With HISS, we obtain for the H interstitial near the SiO2/Si(001) interface (model 3) (5.6 Å into the amorphous SiO2 from interface 1, bonded to 1 O at charge +1, bonded to 1 Si at charge -1, Fermi level at the VBM of Si, against H2 molecules) (remark: one site in one model; a lower state of another sort isn't counted; not checked against measurements) a formation energy (charge 0) of 2.44 eV.
With rev-vdW-DF2, we obtain for the band of the rock of CH3 bonded to Si (mixed with the antisymmetric Si-C stretch of CH3 bonded to Si; the 2nd highest in wavenumber of 3 such; 2 modes per cell) at the reacting site after the step SiMe3(NMe2) → SiMe3* + NMe2* on clean (-111) facet of m-HfO2 (supercell cross-section 1.3 nm²) (remark: not checked against measurements; the product may have lower forms) an infrared intensity (per cell, field normal to the surface) of 0.7 km/mol.
Calculations on the reaction SiH3* + H* → SiH2* + H2(g) (elimination from an adsorbed fragment; the group's H leaves with the other site's H) at the two atoms of one dimer (Ge-SiH3 and Ge-H) on H/Ge(001)-(2×1), H-covered everywhere but the reaction site (periodic surface cell, 2.56 nm²) with rev-vdW-DF2//r2SCAN+rVV10 (remark: not checked against measurements; a spin crossing wasn't calculated; the path's product lies well above the lowest) yield a reverse barrier (from the adsorbed products) of -0.05 eV.
Calculations on a zinc monovacancy adjacent to an interstitial hydrogen atom in InGaZnO4 (P2/m) (Ga and Zn ordered in rows, charge -1, Cs symmetry, local vibrational mode: the 3rd highest of 3, a bend or wag of H across its bond to O) with RPBE at r2SCAN's lattice yield a harmonic wavenumber of 732 cm-1.
With TASK, we obtain for C11b WSi2 (remark: not checked against measurements) a ballistic conductance per area (across the (001) plane) of 0.125 ×10¹⁵ S/m², a ballistic conductance per area (across the (100) plane) of 0.124 ×10¹⁵ S/m², a ballistic conductance per area (across the (110) plane) of 0.127 ×10¹⁵ S/m², a ballistic conductance per area (across the (101) plane) of 0.138 ×10¹⁵ S/m², a ballistic conductance per area (across the (111) plane) of 0.133 ×10¹⁵ S/m² and a ballistic conductance per area (mean over all planes) of 0.138 ×10¹⁵ S/m².
Calculations on a lone Mo adatom on an Ga-doped Mo(110) surface (1/4 of top-layer sites substituted) with RPBE (remark: the same calculation in r2SCAN+rVV10 missed its lab check on metal adatoms; the added element's arrangement is assumed) yield an adsorption energy from the free atom (negative if bound) of -4.326 eV.
With r2SCAN+rVV10, we obtain for the reaction O-H* + HfCl4 → O-HfCl3* + HCl on low-cristobalite SiO2(101) carrying 4.9 single (non-geminal) silanols per nm² (simulation cell cross-section 1.63 nm²) a H-Cl distance at the transition state (a bond that the reaction forms) of 1.52 Å, a Hf-O distance at the transition state (a bond that the reaction forms) of 1.90 Å, a O-H distance at the transition state (a bond that the reaction breaks) of 1.25 Å, a Hf-Cl distance at the transition state (a bond that the reaction breaks) of 2.61 Å, a lower bound on the transition state's imaginary frequency of 117 cm-1 and a zero-point correction to the transition-state energy (relative to the separated reactants) of -0.09 eV.
With optB88-vdW//rev-vdW-DF2, we obtain for the CH3NH2* → CH2NH2* + H* step on the Ni-terminated δ-Ni2Si(100) slab (axes b < a < c) (remark: the same calculation in rev-vdW-DF2 missed its lab check) an activation barrier from the adsorbed reactant of 1.14 eV and an energy of the transition state relative to the gas-phase reactant of -0.30 eV.
With optB88-vdW//rev-vdW-DF2 in VASP, we obtain for L12 Al3Sc (Pm-3m) an energy of formation of -0.49 eV per atom. Experimentally, it has a formation enthalpy of -174 kJ/mol (L12 ordered cubic, 300 K).
Calculations on subsurface nitrogen occupying an interstitial position in Al-terminated theta-CuAl2(001) (weakest-bound of 4 N_ads per cell (5.5 nm⁻²) taken to its lowest-energy site with depth between 2.15 and 4.3 Å, the rest remaining N_ads) with RPBE on rescaled rev-vdW-DF2 geometries (remark: the same calculation in rev-vdW-DF2 missed its lab check on pure metals) yield an energy relative to N on the surface of 0.70 eV.
With PBEsol on r2SCAN geometries, we obtain for slip by 1/2[1-10] on the (111) plane in GaP (F-43m) (shuffle set, free-hole concentration of 2×10²⁰ cm⁻³) (remark: not checked against measurements) a unstable stacking fault energy (relaxed only along the normal) of 1375 mJ/m².
With r2SCAN ΔSCF on r2SCAN+rVV10 geometries, we obtain for a Ru atom (bonded to 6 C, and to N of the surface) of intact adsorbed (benzene)(1,3-cyclohexadiene)ruthenium on clean TiN(100) (adsorbate coverage of 0.86 per nm²) (remark: its lab check passed, but had no case like this; partly dissociated, with a bond stretched by over 18%; its calibration, in a metal, may not carry over; less sure for a transition metal in a compound) a core-level Ru 3d5/2 binding energy (from the Fermi level, calibrated to one measured line) of 280.02 eV.
With HISS, we obtain for an interstitial gold atom in 4H-SiC (P6_3mc) (μ_tot(q = +2) = 1 μB, μ_tot(q = +1) = 0 μB, q = +1 in a metastable atomic configuration) (remark: such barriers missed their lab check, and real ones can be far lower) a classical capture barrier from the configuration-coordinate curves (hole capture at charge +1) of 0.12 eV and a Marcus capture barrier (hole capture at charge +1) of 0.10 eV.
With rev-vdW-DF2//r2SCAN+rVV10, we obtain for the reaction HfCl4 → HfCl3* + Cl* at a full inhibitor layer of CF3COOH (bound by CF3COOH → C2O2F3* + ½ H2; 6.3 per nm²), less one molecule per cell, on bare Ru(0001) (1.57 nm² cell) (remark: not checked against measurements; includes a rearrangement of the surface; the inhibitors move aside, over an unknown barrier) a reaction energy (from the separated reactants to the adsorbed products) of -1.01 eV.
With HSE06 ΔSCF on r2SCAN geometries, we obtain for the nearest metal to an H on metal at an O vacancy holding one H (charge -1; with two electrons trapped on metals) in amorphous multicomponent oxide with In, Ga and Zn cations in a mole ratio of 1:3:2 (remark: not checked against measurements; a learned potential made the glass; without the cell's charged background, about 0.2 eV higher per unit of positive charge; some sites may ionize in a larger cell; some sites include a lasting rearrangement of the glass; most sites are probably less stable than at charge +1) a core-level Ga 2p binding-energy shift (relative to its element's mean in the defect-free film, mean over 10 sites where that is Ga) of -0.18 eV, a core-level Ga 2p binding-energy shift (relative to its element's mean in the defect-free film, lowest of 10 sites where that is Ga) of -0.52 eV, a core-level Ga 2p binding-energy shift (relative to its element's mean in the defect-free film, highest of 10 sites where that is Ga) of 0.13 eV, a core-level Ga 2p binding-energy shift (relative to its element's mean in the defect-free film, mean over the 7 sites where it's bonded to 3 O and 1 H) of -0.23 eV and a core-level Ga 2p binding-energy shift (relative to its element's mean in the defect-free film, mean over the 3 sites where it's bonded to 4 O and 1 H) of -0.04 eV.
Calculations on an adlayer of OH on Si-terminated NbSi2(10-12) (1.53 nm² cell) with rev-vdW-DF2 (remark: the surface itself rearranges; at best metastable in rev-vdW-DF2; lies above a mixture of thinner and denser layers in rev-vdW-DF2; may be far too high, as forms that rebuild the surface were set aside) yield a work function (15.6 per nm²) of 3.54 eV and a mean Bader charge per adsorbate (15.6 per nm²) of -0.80 e.
With ωB97M-V/SMD//B3LYP-D4 with 12 explicit outer waters, we obtain for the ligand substitution reaction [In(H2O)6]³⁺ + C3H4N2 → [In(C3H4N2)(H2O)5]³⁺ + H2O in water (ligand, in any protonation state: pyrazole) (remark: this method missed its lab check; the method's mean absolute error on like measurements is 1.8 log units) a log10 of the binding constant at 25 °C of 2.5 and a standard Gibbs energy of reaction at 25 °C of -14.3 kJ/mol.
With r2SCAN+rVV10 on rescaled rev-vdW-DF2 geometries, we obtain for In in place of one Ni atom 3.8 Å below the Si-terminated NiSi2(111) surface (remark: the same calculation in rev-vdW-DF2 missed its lab check on pure metals; metastable, as a structure with a displaced host atom lies over 1 eV lower) a substitution energy (In taken from gaseous InH3 minus 3/2 H2, Ni returned to ferromagnetic solid Ni) of 3.53 eV.
With r2SCAN on PBEsol geometries, we obtain for randomly distributed P_Si substitutional defects in NiSi (Pnma) (6.2 defects per 100 lattice sites, i.e. 12% of the Si sublattice) a density of states at the Fermi level of 0.30 states/(eV atom).
With DFT-PBEsol, we obtain for Ru_4 cluster adsorbed on Rh(111) (lowest-energy 2D structure, lying flat) a shortest Ru-Ru distance within the cluster of 2.31 Å, a shortest distance to a surface Rh atom of 2.45 Å, a net Bader charge on the cluster of 0.45 e, a net Hirshfeld spin moment on the cluster of 0.0 μB and an adhesion energy against the free cluster frozen in this shape (positive if bound) of 11.45 eV.
With DFT-HSE06, we obtain for an interstitial nickel atom in 2H-WS2 (P6_3/mmc) (remark: a lower state may be missing; less sure for a partly filled d or f shell; this method missed its lab check) a transition level above valence band (+1/0) of 0.41 eV and a transition level below conduction band (+1/0) of 1.18 eV.
Calculations on SrTiO3 with the perovskite structure ((110) film clamped to the lattice of BaSnO3, space group Cc, pseudocubic axes a ≤ b, single domain at 0 K and fixed strain) with DFT (LDA) (remark: the same calculation in r2SCAN+rVV10 missed its lab check; the cell is polar, so this may be a frozen ferroelectric's response; omits the quantum motion that keeps real SrTiO3 non-polar) yield a mean static permittivity of 48.5, a static permittivity normal to the film of 43.8, a static permittivity along a of 54.1, a static permittivity along b of 54.1 and a static permittivity along c of 37.3.
Calculations on N migration by the vacancy mechanism in wurtzite BeO (P63mc) (path: the lowest for long-range travel within one plane, on O's site, paired with a vacancy of O, charge +1) with DFT-PBEsol (remark: a rival form or path lies close; not checked against measurements) yield a lowest principal value of the saddle's elastic dipole less the ground state's orientation average (positive if it expands the crystal) of -7.5 eV, a middle principal value of the saddle's elastic dipole less the ground state's orientation average (positive if it expands the crystal) of 2.7 eV and a highest principal value of the saddle's elastic dipole less the ground state's orientation average (positive if it expands the crystal) of 8.1 eV.
With RPBE-D3//r2SCAN+rVV10, we obtain for pyrrole adsorbed on fluorinated α-Al2O3(0001), with 15.3 bridging F per nm² (coverage 0.73 per nm², intact) (remark: not checked against measurements) an adsorption energy (negative if bound) of -0.31 eV.